Cd₂SiS₄ [#111] by r2SCAN → formation enthalpy -0.77 eV/atom
BaB₂OF₆ [#5] by PBE → formation enthalpy -3.14 eV/atom
Li₄PrZnSb₃ [#160] by r2SCAN+rVV10 → formation enthalpy -0.78 eV/atom
Gd₄ScN₅ [#166] by r2SCAN → formation enthalpy -1.81 eV/atom
zinc titanium nitride [#141] by r2SCAN → formation enthalpy -0.93 eV/atom
Mn₂Rh₂Ir [#139] by PBE → formation enthalpy -0.22 eV/atom
ZnHfF₆ [#225] by PBE → formation enthalpy -3.23 eV/atom
gallium monoselenide [#12] by HSE06+D3 → formation enthalpy -0.59 eV/atom [experiment: GaSe (phase not stated): formation enthalpy -145 kJ/mol, or -0.7514 eV/atom (single crystal, 298.15 K, combustion and synthesis calorimetry)]
CuZn₂GaTe₄ [#121] by r2SCAN → formation enthalpy -0.45 eV/atom
CaFe₄Au₃O₁₂ [#204] by r2SCAN → formation enthalpy -1.26 eV/atom
SrPtSn [#62] by PBE → formation enthalpy -0.85 eV/atom
AuPO4 [C2/c] by r2SCAN → formation enthalpy -1.44 eV/atom
LaSbTe [#62] by PBE → formation enthalpy -1.25 eV/atom
NaErO2 [R-3m] by r2SCAN → formation enthalpy -3.12 eV/atom
CoMnO₂ [#14] by r2SCAN+U → formation enthalpy -1.56 eV/atom
Na₁₁Ni₅O₁₆ [#8] by r2SCAN+U → formation enthalpy -1.24 eV/atom
MnPd₃ [#225] by r2SCAN → formation enthalpy -0.29 eV/atom
Au₃TeBr [#160] by r2SCAN+rVV10 → formation enthalpy 0.10 eV/atom
SrPbAu₄S₄ [#5] by optB86b-vdW → formation enthalpy -0.58 eV/atom
RbAu₂Br₃ [#44] by r2SCAN+rVV10 → formation enthalpy -0.67 eV/atom
Mg5N2S2 [R-3m] by r2SCAN → formation enthalpy -1.15 eV/atom
iron difluoride [#12] by r2SCAN+U → formation enthalpy -2.49 eV/atom [experiment: FeF2 (P42/mnm): formation enthalpy -744 kJ/mol]
GdBiO₄ [#88] by r2SCAN+rVV10 → formation enthalpy -2.22 eV/atom
TiOF2 [I4122] by r2SCAN+U → formation enthalpy -3.49 eV/atom
Ba₂ZrReO₆ [#123] by r2SCAN → formation enthalpy -2.95 eV/atom
lithium metaborate [#14] by HSE06 → formation enthalpy -2.47 eV/atom [experiment: formation enthalpy -1022 kJ/mol (at 298 K)]
BaMn₂N₂ [#139] by r2SCAN → formation enthalpy -0.67 eV/atom
Ca2CrWO6 [P-1] by r2SCAN+U → formation enthalpy -2.77 eV/atom
Li5CoCl8 [Immm] by PBE+U → formation enthalpy -1.63 eV/atom
PdPt₂Te₄ [#166] by r2SCAN+rVV10 → formation enthalpy -0.36 eV/atom
As₃S₆I [#2] by r2SCAN+D4 → formation enthalpy -0.05 eV/atom
NaTl₂YF₆ [#225] by r2SCAN → formation enthalpy -3.12 eV/atom